DFT results

We ran r2SCAN on Zr substituting for Ca (site 1 of 3) in SrCa3Mg4 (P4/mmm) (16.7% Zr) and found that its cell parameter a is 5.565 Å, its length of lattice vector c is 8.082 Å, its average distance from the dopant site to its 8 nearest neighbors is 3.110 Å and its volume change per atom is -4.391 %.

We ran LDA on a neutral Ba-site vacancy (V$_{Ba}$) (23-fold site) in Ba$_{3}$MnGe$_{2}$O$_{8}$ (P$\bar{3}$m1) (relative to the pure elements, supercell of 28 atoms) (remark: doubtful: it includes the strain energy of another functional's geometry) and found that its formation enthalpy is 6.31 eV.

When cobalt(II) fluorosulfate (P$\bar{3}$) is calculated with LDA+U, the theoretical band gap is 2.74 eV.

When substitutional Pt on the Ag site (Pt$_{Ag}$) (site 2 of 4) in Ag$_{7}$Cu$_{2}$ (P$\bar{3}$m1) (1/28 substitution) is calculated with TM (remark: doubtful: it includes the strain energy of another functional's geometry), the substitution energy E$_{sub}$ is -0.34 eV.

When Ru$_{2}$RhCo$_{5}$ (P3m1) is calculated with HSE06, the electronic density of states near the Fermi level (within about 0.4 eV) is 0.456 states/eV per atom, the spin polarisation near the Fermi level is -18.44 % and the maximum local spin moment is 2.218 μB.

We ran PBEsol on Cu2ZnBr4 (P-42m) and found that its heat of formation is -0.63 eV/atom.

When substitutional Br on the S site (Br$_{S}$) (next to 1 Hf and 2 Zr) in a sheet of HfZrTaS$_{6}$ (1/18 substitution) is calculated with r²SCAN+rVV10 (remark: doubtful: it includes the strain energy of another functional's geometry), the substitution energy E$_{sub}$ is -0.03 eV.

When the (100) surface of Pd8SnAs2 (P-1) (4.5 Å film) is calculated with rev-vdW-DF2, the E$_{vac}$ − E$_{F}$ is 4.89 eV.

When a LaIrIn$_{4}$(001) slab (Pmma) (14.9 Å slab) is calculated with r²SCAN+SOC, the theoretical band gap is 0.00 eV.

When Re substituting for Co in Co3Si (P63/mmc) (1 in 18) is calculated with LDA (remark: doubtful: it includes the strain energy of another functional's geometry), the substitution energy E$_{sub}$ is 0.85 eV.

When substitutional Zn on the Co site (Zn$_{Co}$) in Co$_{2}$Al$_{3}$ (I4/mmm) (1/10 substitution) is calculated with r2SCAN, the substitution energy E$_{sub}$ is 1.64 eV.

We ran HSE06 on a neutral O vacancy in SrHOI (C2/m) (32-atom cell, from the pure elements) (remark: doubtful: it includes the strain energy of another functional's geometry) and found that its formation enthalpy is 4.19 eV.

When Mg6TiO8 (Fm-3m) is calculated with PBEsol, the Hill-averaged shear modulus G$_{H}$ is 101.8 GPa, the Young's modulus (Voigt–Reuss–Hill average) is 246.0 GPa, the elastic stiffness c11 is 248.5 GPa and the elastic stiffness c12 is 86.43 GPa.

We ran r2SCAN on HfTi2PtAu2Al3 (Amm2) and found that its heat of formation is -0.76 eV/atom.

When a CrRh$_{2}$Co(100) slab (I4/mmm) (5.6 Å slab) is calculated with PET-OMat-S (machine-learned potential), the γ$_{surf}$ is 2.45 J/m2.

We ran vdW-DF-C09 on Ga$_{4}$SiGeTe$_{2}$ (I$\bar{4}$) and found that its volume is 26.6 Å3/atom.

We ran HSE06 on a Ti$_{2}$Nb$_{3}$N$_{5}$(110) slab (I4/mmm) (8.6 Å slab) and found that its electronic density of states near the Fermi level (within about 0.2 eV) is 0.292 states/eV per atom.

When Ba$_{4}$Pd$_{4}$Li$_{3}$AgZn$_{4}$ (R3m) is calculated with LDA (remark: doubtful: it includes the strain energy of another functional's geometry), the heat of formation is -0.37 eV/atom.

When a (100) film of CaVO$_{3}$ (around 8 angstroms thick, outermost oxygen swapped out for sulfur) is calculated with HSE06 (remark: doubtful), the E$_{vac}$ − E$_{F}$ is 5.70 eV.

We ran r²SCAN+SOC on substitutional Hg on the Zn site (Hg$_{Zn}$) in LaPdZn (Pnma) (1/8 substitution) and found that its electronic density of states near the Fermi level (within about 0.4 eV) is 0.637 states/eV per atom.

When Zr3PtNi2Zn3 (P-62m) is calculated with HSE06, the electronic density of states near the Fermi level (within about 0.2 eV) is 0.536 states/eV per atom.

We ran LDA on FeNbF$_{6}$ (Fm$\bar{3}$m) and found that its electronic density of states near the Fermi level (within about 0.4 eV) is 0.579 states/eV per atom, its spin polarisation near the Fermi level is -91.90 % and its maximum local spin moment is 3.576 μB.

We ran PBE0-1/3 on substitutional Na on the Ba site (Na$_{Ba}$) (site 2 of 2) in Ba$_{2}$ZnO$_{3}$ (C2/c) (1/8 substitution) and found that its total magnetization of the cell is 1 μB and its maximum local spin moment is 0.186 μB.

We ran HSE06 on the (101) surface of Y5CuGa4 (P4/mmm) (10.2 Å film) and found that its electronic density of states near the Fermi level (within about 0.2 eV) is 0.635 states/eV per atom.

We ran HSE06 on InAl7P5As3 (Cm) and found that its theoretical largest spacing between adjacent energy levels near the Fermi level is 2.052 eV and its theoretical E$_{LUMO}$ − E$_{HOMO}$ is 2.052 eV.

We ran LDA on Y$_{2}$Sc$_{3}$InN$_{6}$ (Pmm2) and found that its theoretical largest spacing between adjacent energy levels near the Fermi level is 0.349 eV and its theoretical E$_{LUMO}$ − E$_{HOMO}$ is 0.349 eV.

We ran r2SCAN on a neutral Sc interstitial in ScGe (Pnma) (32-atom cell, Sc-rich) and found that its formation enthalpy is 4.79 eV.

When TiMn2O6 (P-31m) is calculated with PET-OMat-S (machine-learned potential) (remark: not the ground state), the Hill-averaged shear modulus G$_{H}$ is 121.4 GPa, the Young's modulus (Voigt–Reuss–Hill average) is 304.5 GPa, the elastic stiffness c11 is 378.5 GPa, the elastic stiffness c12 is 131.5 GPa, the elastic stiffness c13 is 140.5 GPa and the elastic stiffness c33 is 289.2 GPa.

When neutral interstitial B (B$_{i}$) in Hf$_{3}$C$_{2}$Si (P6$_{3}$/mmc) (relative to the pure elements, supercell of 36 atoms) is calculated with SevenNet-0 (machine-learned potential), the formation enthalpy is -0.07 eV.

We ran PBEsol on a sheet of discandium trisulfide and found that its conduction band minimum below the vacuum level is 5.12 eV.

We ran PBEsol on Ce1 Ge2 Pd2 (I4/mmm) and found that its spin polarisation near the Fermi level is 37.70 % and its maximum local spin moment is 0.496 μB. In experiments on it, the ordered moment is 0.85 μB (ThCr2Si2-type tetragonal, powder, for Ce, 1.8 K, neutron diffraction).

We ran r2SCAN on neutral interstitial K (K$_{i}$) in KFeMo$_{2}$O$_{8}$ (P$\bar{3}$m1) (36-atom simulation cell) and found that its largest host-atom relaxation distance is 0.199 Å.